Computed values

crystal; space group; measured; theory; bulk modulus B [GPa]
CuInO3; Pnma; -; r²SCAN+U; 190
AlPO4; P-43n; AlPO4 (berlinite, P3121): bulk modulus 29.3 GPa (single crystal, 298 K, adiabatic); r²SCAN+rVV10; 17
Mo3CrFe6Ge2; P3m1, #156; -; DFT (r2SCAN); 197
YFeCo; Imma, #74; -; DFT (r2SCAN); 106
AlSi3C3N; R3m, #160; -; DFT (r2SCAN); 222
Cr2AuC MAX phase; -; -; DFT (r2SCAN); 141
Zr3Nb2Ge3; C2/m, #12; -; DFT (r2SCAN); 150
scheelite YPO4; -; YPO4 (zircon, I41/amd): bulk modulus 149 GPa (300 K, synchrotron powder XRD); DFT (r2SCAN); 171
Ca38Mn7Bi15N15; C2/m, #12; -; r²SCAN+rVV10; 65
TiMnH; P4/nmm, #129; -; DFT (r2SCAN); 100
CaPtAl2; Cmcm; -; DFT (r2SCAN); 68
Ti2Si2O7; Fdd2, #43; -; r²SCAN+U; 167